Cd₂HfSnO₆ (R3), neutral Li interstitial, pure-element reservoirs, 30-atom supercell | PBEsol | formation energy: 0.33 eV
CaBe2Ge2-type SrPd₂Sb₂, (100) face, 6.9 Å thick film | r²SCAN | mean distance to the nearest neighbour: 2.780 Å | distance between the film's outermost nuclei: 5.179 Å | shortest distance between two atoms: 2.579 Å
Hg₂Zn₂Se₃Te (P4̄m2), neutral F interstitial, pure-element reservoirs, 32-atom supercell | PBEsol | formation energy: -1.74 eV
AgBC₄N₄ (P4̄3m), Ru at the Ag position, substituted fraction x = 1/4 | HSE06 | calculated widest gap near the Fermi level: 3.040 eV | calculated gap between filled and empty levels: 3.040 eV | net spin moment of the cell: 3 μB | largest spin moment on one atom: 2.010 μB
ScPtCu (I4mm), (100) face, 6.7 Å thick film | r²SCAN | surface energy: 1.77 J/m2
ScGa₃Al₂N₆ (P2) | RS-DDH | calculated band gap: 4.34 eV
Rb2Se5 (C2/m), (010) surface, 21.2 Å film | MGGAC | ionization energy: 4.60 eV
Sc₃C₂ (R3̄c), Ti at the Sc position, substituted fraction x = 1/18 | r²SCAN | substitution energy: -0.02 eV
BaTi₅O₁₁ (P2₁/c), neutral vacancy on the O sublattice (site 11 of 11), supercell size: 68 atoms | PBEsol | calculated widest gap near the Fermi level: 2.307 eV | calculated gap between filled and empty levels: 0.317 eV
Ca₂Au₃InAl₄ (P4̄m2), Hg at the In position, substituted fraction x = 1/4 | HSE06 | density of states within about 0.4 eV of the Fermi level: 0.348 states/eV per atom
Ba₅AgZn₄ (P4/mmm), (110) face, 8.5 Å thick film | LDA | work function: 1.32 eV
Mn₂Fe₂Co₃Ni₉ (Pmm2), Au at the Ni position (site 7 of 9), Au doping level: 11.1% | PBEsol | density of states within about 0.4 eV of the Fermi level: 1.005 states/eV per atom | spin polarisation near the Fermi level: -16.65 % | net spin moment of the cell: 20.63 μB | largest spin moment on one atom: 3.081 μB
Sr₇Au₃ (P6₃mc), Ba at the Sr position (site 1 of 3), Ba doping level: 7.14% | PBEsol | density of states within about 0.4 eV of the Fermi level: 0.828 states/eV per atom
PtAgCuAl₉ (P4mm), Zn at the Al position (site 9 of 9), substituted fraction x = 1/36 | r2SCAN+rVV10 | density of states within about 0.4 eV of the Fermi level: 0.280 states/eV per atom
Sc2HfTiIr3 (Cm) | PET-MAD-S 1.6 (machine-learned potential) | energy of mixing from Sc2Hf2Ir3 and Sc2Ti2Ir3 in the R-3m structure: 12.65 meV/atom
B2 CoSi, Zn at the Co position, substituted fraction x = 1/16 | PBEsol+DMFT | largest lasting moment of a d shell in the paramagnet: 0.268 μB | largest instantaneous moment of a d shell: 1.321 μB
Bi₂Pd (Fm3̄m), (110) face, 9.5 Å thick film | MGGAC | calculated band gap: 0.00 eV; vs lab value: bulk Bi2Pd (C2/m): band gap 0 eV (a metal, no gap)
Hf₃RhPd₂Al₃ (P6̄2m) | r²SCAN | volume: 17.2 Å³/atom
SrCoSi (P4/nmm), neutral Si-on-Co antisite, 24-atom cell, from the pure elements | PBEsol | formation energy: 0.97 eV
Mn₂Ru₅RhGa₄ (Cm) | r²SCAN (remark: not the ground state) | density: 10.27 g/cm³ | mean distance to the nearest neighbour: 2.563 Å | lattice constant a: 8.469 Å | lattice constant b: 6.019 Å | lattice constant c: 6.671 Å | β of the conventional cell: 108.5 °
SrMnTeO₆ (P312), (112̄0) face, 7.6 Å thick film | r2SCAN+rVV10 | ionization energy: 6.19 eV
Co3NiP4 (Pm), Fe substituting for Co (site 1 of 3), 1 in 12 | r²SCAN | lattice constant a: 5.040 Å | lattice constant b: 3.270 Å | lattice constant c: 5.557 Å | mean distance from the doped site to its 10 nearest neighbours: 2.424 Å | change in volume per atom: -0.206 %
CdInAsS (R3m), (112̄0) face, 8.5 Å thick film | r²SCAN | ionization energy: 5.67 eV
Pt₄Cu₂Al₉ (P3m1), Ga at the Al position (site 6 of 9), substituted fraction x = 1/27 | r2SCAN+SOC (remark: doubtful: it includes the strain energy of another functional's geometry) | substitution energy: 0.48 eV
Ag₂SiSe₃ (Cmc2₁), (100) face, 18.0 Å thick film | HSE06 | ionization energy: 5.92 eV
InGaBi₂ (I4̄2d) | PBEsol | bulk modulus: 39 GPa
ScCuOS (R3̄m), N at the O position, substituted fraction x = 1/8 | SevenNet-0 (machine-learned potential) | substitution energy: 3.35 eV
BaLaCuO₄ (I4mm), neutral vacancy on the Cu sublattice, pure-element reservoirs, 35-atom supercell | r²SCAN | formation energy: 3.14 eV
Ta₃MoSi₂C₆ (P3m1), N at the C position (site 5 of 6), substituted fraction x = 1/24 | TASK | density of states within about 0.4 eV of the Fermi level: 0.338 states/eV per atom
Mg₂Pb₃S₅ (C2/m), Na at the Mg position, substituted fraction x = 1/6 | r²SCAN | lattice constant a: 6.904 Å | lattice constant b: 3.981 Å | lattice constant c: 16.94 Å | mean distance from the doped site to its 6 nearest neighbours: 2.864 Å | change in volume per atom: 0.517 %
Al₃BP₄ (Cm) | rev-vdW-DF2 | formation energy: -0.45 eV/atom
L12 Fe3Pt (Pm-3m), Bi substituting for Pt, 1 in 8 | r²SCAN (remark: doubtful) | net spin moment of the cell: 73.26 μB